According to PBE, Ge2Ga2Te5 [P-3m1] (remark: doubtful: it includes the strain energy of another functional's geometry) has a ΔHf of -0.12 eV/atom.

At the GFN1-xTB (tight binding) level, Al4P3Sb [Cm] (strained +2.4% in shear between [010] and [001]) shows an elastic strain energy of 1.379 meV/atom and a shear stress τ of 0.842 GPa.

According to PET-OMat-S (machine-learned potential), NiCoSi [P3m1] has a V/N of 10.8 Å³/atom.

According to SevenNet-0 (machine-learned potential), HgLi2SiTe4 [I-42m] has a bulk modulus K of 25 GPa.

According to LDA, a sheet of SnGeSb4Te8 has an ionization potential (IP) of 4.86 eV.

Experiment gives AgSc (Pm-3m) a volume of 19.86 Å³/atom (diffraction). According to PBE, B2 AgSc has a V/N of 20.3 Å³/atom.

According to PET-OMat-S (machine-learned potential), AlGa4InAs6 [P3m1] has a Voigt–Reuss–Hill shear modulus of 33.81 GPa, a polycrystalline Young's modulus (Hill) of 84.75 GPa, a second-order elastic constant C11 of 104.7 GPa, a second-order elastic constant C12 of 38.51 GPa, a second-order elastic constant C13 of 26.22 GPa and a second-order elastic constant C33 of 124.6 GPa.

According to PBE, Ce2SnSiO8 [I-4m2] (-1% biaxial strain in the (110) plane) has a strain perpendicular to the (110) plane of 1.377 %.

According to PBE+U, Os2GdC2 [Fddd] has a V/N of 14.1 Å³/atom.

According to LDA, Mo2Nb2SSe7 [P3m1] has a ΔHf of -0.83 eV/atom.

In the lab, Se (P3121) shows a volume of 27.10 Å³/atom (diffraction). According to LDA, Se [P3121] has a V/N of 22.9 Å³/atom.

At the PBEsol level, ilmenite-type TiMnO3 (under biaxial strain of -4.5% in the (0001) plane, other dimensions fixed) shows an average distance from each atom to its closest neighbor of 1.881 angstrom, a shortest Ti nearest-neighbour distance of 1.859 angstrom and a distance from titanium to the furthest atom in its first coordination sphere of 2.033 angstrom.